Computed values

According to DFT (LDA), TaAu (Cmme, orthorhombic) (at 10 GPa) has a density of states within about 0.2 eV of the Fermi energy of 0.660 states/eV per atom and a mean Fermi speed of 5.055 10⁵ m/s. At the DFT-r2SCAN level, CaScTaCu2 (I-4m2, tetragonal) (remark: doubtful: two programs disagree under PBEsol) shows a density of states within about 0.2 eV of the Fermi energy of 1.229 states/eV per atom, a ħω_p (directional average) of 2.210 eV, a Drude ħω_p (ab-plane component) of 2.266 eV, a c-axis Drude plasma frequency of 2.095 eV, a ρ × λ (directional average) of 21.11 10⁻¹⁶ Ω m² and a ρ_0λ within the basal plane of 21.25 10⁻¹⁶ Ω m². At the DFT-r2SCAN level, Ta4MnCo (I422) shows a density of states within about 0.2 eV of the Fermi energy of 0.956 states/eV per atom. At the DFT-PBEsol level, Ba2AuCu2 (R-3m) (remark: doubtful) shows a density of states within about 0.2 eV of the Fermi energy of 0.746 states/eV per atom. According to DFT-PBEsol, PtIn2 (Fm-3m, cubic) (+1.5% shear strain between [110] and [001]) has a density of states within about 0.2 eV of the Fermi energy of 0.378 states/eV per atom, a mean Fermi speed of 11.38 10⁵ m/s, an E_strained − E_unstrained of 0.511 meV per atom and a τ of 0.465 GPa. According to DFT-r2SCAN, V2Zn5Fe (C222, orthorhombic) (remark: doubtful: two programs disagree under PBEsol) has a density of states within about 0.2 eV of the Fermi energy of 0.604 states/eV per atom and a max. atomic spin moment m_s of 1.450 μB. According to DFT-PBEsol, Nb2AuC (R-3m, rhombohedral) has a density of states within about 0.2 eV of the Fermi energy of 0.491 states/eV per atom, a mean Fermi speed of 4.880 10⁵ m/s, a G_H of 91.00 GPa, a VRH Young's modulus of 238.6 GPa, a single-crystal elastic constant C11 of 351.4 GPa and a single-crystal elastic constant C12 of 119.0 GPa. At the DFT (LDA) level, ScMoCr4 (F-43m, cubic) shows a density of states within about 0.2 eV of the Fermi energy of 0.678 states/eV per atom. At the PBEsol+SOC level, Y3Co2Ga (P4/mmm) shows a density of states within about 0.2 eV of the Fermi energy of 0.546 states/eV per atom, a max. atomic spin moment m_s of 0.755 μB and a largest single-atom μ_orb (magnitude) of 0.049 μB. At the DFT (LDA) level, rhombohedral BaBiO3 (R-3) (+2.25% biaxial strain in the (11-20) plane, other dimensions held) shows a density of states within about 0.2 eV of the Fermi energy of 0.087 states/eV per atom and a mean in-plane stress σ_∥ (positive = tensile) of 5.020 GPa. According to LDA+SOC, AuSnSb (F-43m, cubic) has a density of states within about 0.2 eV of the Fermi energy of 0.376 states/eV per atom and a mean Fermi speed of 6.307 10⁵ m/s. According to DFT-PBEsol, Hf2Zr2C (P4/mmm, tetragonal) (remark: doubtful) has a density of states within about 0.2 eV of the Fermi energy of 1.168 states/eV per atom. According to MS-B86bl, Ta3Nb4 (I4/mmm, tetragonal) (-2.4% biaxial strain in the (001) plane, other dimensions held) has a density of states within about 0.2 eV of the Fermi energy of 1.380 states/eV per atom, an E_strained − E_unstrained of 28.14 meV per atom and a mean in-plane stress σ_∥ (positive = tensile) of -10.81 GPa. When CaFeO3 (Pnma) is measured, the ordered moment is 3.5 μB (for Fe, the larger of two Fe moments, in a spiral model, at 15 K, by neutron diffraction, on a powder). According to rVV10+U, cubic perovskite CaFeO3 (Pm-3m) has a density of states within about 0.2 eV of the Fermi energy of 0.129 states/eV per atom, a spin polarization near E_F of 67.15 % and a max. atomic spin moment m_s of 3.509 μB. According to AM05, Zr2AgZn (P4/mmm, tetragonal) has a density of states within about 0.2 eV of the Fermi energy of 0.950 states/eV per atom and a mean Fermi speed of 3.536 10⁵ m/s. At the HISS level, SrCdIn (C2/m) shows a density of states within about 0.2 eV of the Fermi energy of 0.345 states/eV per atom. According to DFT-PBEsol, SrAgGe3 (I4mm, tetragonal) has a density of states within about 0.2 eV of the Fermi energy of 0.280 states/eV per atom, a single-crystal elastic constant C11 of 70.63 GPa, a single-crystal elastic constant C12 of 76.55 GPa, a single-crystal elastic constant C13 of 51.72 GPa, a single-crystal elastic constant C33 of 98.14 GPa and a single-crystal elastic constant C44 of 34.59 GPa. At the r²SCAN+D3(BJ)-ATM level, WRuAg2 (Ama2) shows a density of states within about 0.2 eV of the Fermi energy of 0.507 states/eV per atom. At the OFR2 level, beta-TiCu3 (-3% uniaxial strain along [010], other dimensions held) shows a density of states within about 0.2 eV of the Fermi energy of 0.639 states/eV per atom. According to DFT-PBEsol, Ti2Te (I4/mmm, tetragonal) has a density of states within about 0.2 eV of the Fermi energy of 0.743 states/eV per atom, a mean Fermi speed of 3.854 10⁵ m/s, a ħω_p (directional average) of 4.309 eV, a Drude ħω_p (ab-plane component) of 4.060 eV, a c-axis Drude plasma frequency of 4.769 eV and a ρ × λ (directional average) of 11.50 10⁻¹⁶ Ω m². At the DFT-r2SCAN level, CsWBr6 (R-3m, rhombohedral) shows a density of states within about 0.2 eV of the Fermi energy of 1.309 states/eV per atom. At the DFT-HSE06 level, PtNiSi2 (P4mm, tetragonal) shows a density of states within about 0.2 eV of the Fermi energy of 0.194 states/eV per atom and a mean Fermi speed of 6.890 10⁵ m/s. At the DFT-PBEsol level, Hf2NiAl3 (R-3m) shows a density of states within about 0.2 eV of the Fermi energy of 0.875 states/eV per atom, a ħω_p (directional average) of 3.600 eV, a Drude ħω_p (ab-plane component) of 3.350 eV, a c-axis Drude plasma frequency of 4.055 eV, a ρ × λ (directional average) of 14.16 10⁻¹⁶ Ω m² and a ρ_0λ within the basal plane of 16.73 10⁻¹⁶ Ω m². At the DFT-PBEsol level, SrRh3Ga2 (P6/mmm) (remark: doubtful) shows a density of states within about 0.2 eV of the Fermi energy of 0.545 states/eV per atom.